Crystal  Symmetry  System  Method  Result  experimental value
Pt5CuSi  P4/mmm  -  SG4  density of states within about 0.2 eV of the Fermi energy 0.804 states/eV per atom; Hill shear modulus 83.65 GPa; aggregate Young's modulus Y (VRH) 225.4 GPa; elastic constant C11 332.7 GPa; elastic constant C12 219.6 GPa; elastic constant C13 198.6 GPa  -
Sr2LiAgIn4Sn2  Amm2  -  DFT-HSE06  density of states within about 0.2 eV of the Fermi energy 0.152 states/eV per atom  -
ordered Zr0.5Ti1.5Ge  No. 42  ε_[100] = +0.8%, uniaxial  DFT (LDA)  density of states within about 0.2 eV of the Fermi energy 0.640 states/eV per atom  -
MnCo4Pt  P2/m  -  DFT-r2SCAN  density of states within about 0.2 eV of the Fermi energy 0.642 states/eV per atom; spin polarization ratio near the Fermi energy -50.72 %; maximum local spin moment 3.694 Bohr magnetons  -
Rh3Te2  No. 155  -  HSEsol  density of states within about 0.2 eV of the Fermi energy 0.444 states/eV per atom  -
L21 TiCo2Al  -  ε_[001] = +3%, uniaxial  DFT (LDA)  density of states within about 0.2 eV of the Fermi energy 0.792 states/eV per atom; average Fermi velocity 2.560 10⁵ m/s; maximum local spin moment 0.000 Bohr magnetons  unstrained TiCo2Al (Fm-3m): ordered moment = 0.35 μB (for Co)
W2Cr3N5  No. 187  -  SCAN  density of states within about 0.2 eV of the Fermi energy 0.812 states/eV per atom  -
V2Pt3Zn  No. 123  +1.6% (110) biaxial strain, out-of-plane dimension fixed  WC  density of states within about 0.2 eV of the Fermi energy 0.637 states/eV per atom  -